Simulation summary

compound  space group  system  measured  method  result
La5GaSe4  I4/m, #87  -  -  MACE-MPA-0 (machine-learned potential)  formation energy -1.74 eV per atom
BaNiSnGe2  I4mm  -  -  BEEF-vdW  density of states within about 0.4 eV of the Fermi level 0.424 states/eV per atom
TiTa2Si6  C222, #21  -  -  LDA  calculated band gap 0.00 eV
VGa3  I4/mmm, #139  -  -  PBEsol  density of states within about 0.2 eV of the Fermi level 0.247 states/eV per atom; mean Fermi velocity 2.257 10⁵ m/s; shear modulus (Hill average) 90.14 GPa; Young's modulus (Hill average) 219.7 GPa; elastic constant C11 244.7 GPa; elastic constant C12 102.3 GPa
CaAgAs  P-62m, #189  -  a = 7.204, c = 4.27 Å (hexagonal P-62m, powder XRD)  r2SCAN  lattice constant a 7.208 Å; lattice constant c 4.286 Å; density 5.757 g/cm³; mean distance to the nearest neighbour 2.833 Å; mean distance from As to its 9 nearest neighbours 2.921 Å
Cd7S5Se2  I-4m2, #119  Br-for-Se substitution (Br_Se), 1 in 4  -  PET-OMat-S (machine-learned potential)  substitution energy 0.27 eV
BaSrPdGa(11-20) surface  R3m, #160  8.9 Å film  -  rev-vdW-DF2  work function 3.02 eV
Ti2CuH2  I4/mmm, #139  Au-for-Cu substitution (Au_Cu), 1 in 5  -  optPBE-vdW  density of states within about 0.4 eV of the Fermi level 0.825 states/eV per atom
Pd4Au3  Immm, #71  -  -  EAM (force field)  volume 15.7 Å³ per atom
Lu4PdAuCu2  Pm, #6  -  -  LDA (VWN)  density of states within about 0.4 eV of the Fermi level 0.659 states/eV per atom
Ag2CdGeTe4  I-42m, #121  -  -  r2SCAN  lattice constant a 6.366 Å; lattice constant c 12.74 Å
LuCuSrSe3  Cmcm  -  -  r2SCAN  bulk modulus 54 GPa